Calculated properties

Compound; Space group; Case; Method; Remark; Result; experiment
PbMn₂I₆; C2/m; free-standing 2D crystal, 1 monolayer; HSE06+D3; -; electron affinity 3.0 eV; -
RhSn₂; I4/mcm; -; PET-OMat-S (machine-learned potential); -; volume 20 Å³ per atom; volume = 19.25 Å³/atom (diffraction)
La5GaTe8; I-4; neutral La vacancy (site 1 of 2), 28-atom cell, from the pure elements; MACE-MPA-0 (machine-learned potential); doubtful; formation energy 4.3 eV; -
MgB₂S₄; I4/m; neutral Mg vacancy, 56-atom simulation cell; r2SCAN meta-GGA; doubtful: the moment doesn't fit the electron count, so bands are partly filled on this k-mesh; "net spin moment of the cell 0.500 μB; largest spin moment on one atom 0.055 μB"; -
EuZn2Sb2; P-3m1; Cu substituting for Zn, under -2% of biaxial strain in the (0001) plane (on the ordered crystal's own axes), 1 in 12; HSE06 hybrid DFT; -; "density of states within about 0.4 eV of the Fermi level 0.144 states/eV per atom; spin polarisation near the Fermi level 35.37 %; net spin moment of the cell 41.48 μB; largest spin moment on one atom 6.909 μB"; -
HfSn2S2Se4; C2/m; -; r2SCAN+D3(BJ); -; formation energy -0.8 eV per atom; -
BaFeRhAs₂; I4̄m2; (100)-oriented surface, film 7.9 angstroms in thickness; r2SCAN meta-GGA; -; "mean distance to the nearest neighbour 2.560 Å; distance between the film's outermost nuclei 7.052 Å; shortest distance between two atoms 2.317 Å"; -
Cu₂P; Fm3̄m; (111)-oriented surface, film 9.4 angstroms in thickness; TM; -; work function 4.6 eV; -
Rb₂LiCoCl₆; P3̄m1; (112̄0)-oriented surface, film 6.8 angstroms in thickness; vdW-DF3-opt2; -; electron affinity 4.6 eV; -
CoCu₃; C2/m; (010)-oriented surface, film 7.4 angstroms in thickness; HSE06 hybrid DFT; -; net magnetic moment 0.5 μB per atom; -
ordered AlAs₀.₅Sb₀.₅; Pmm2; -; HSE06 hybrid DFT; -; "computed widest gap near the Fermi level 1.212 eV; computed gap between filled and empty levels 1.212 eV"; -
NiAgF₂; R3̄m; (112̄0)-oriented surface, film 8.7 angstroms in thickness; r2SCAN meta-GGA; -; net magnetic moment 0.5 μB per atom; -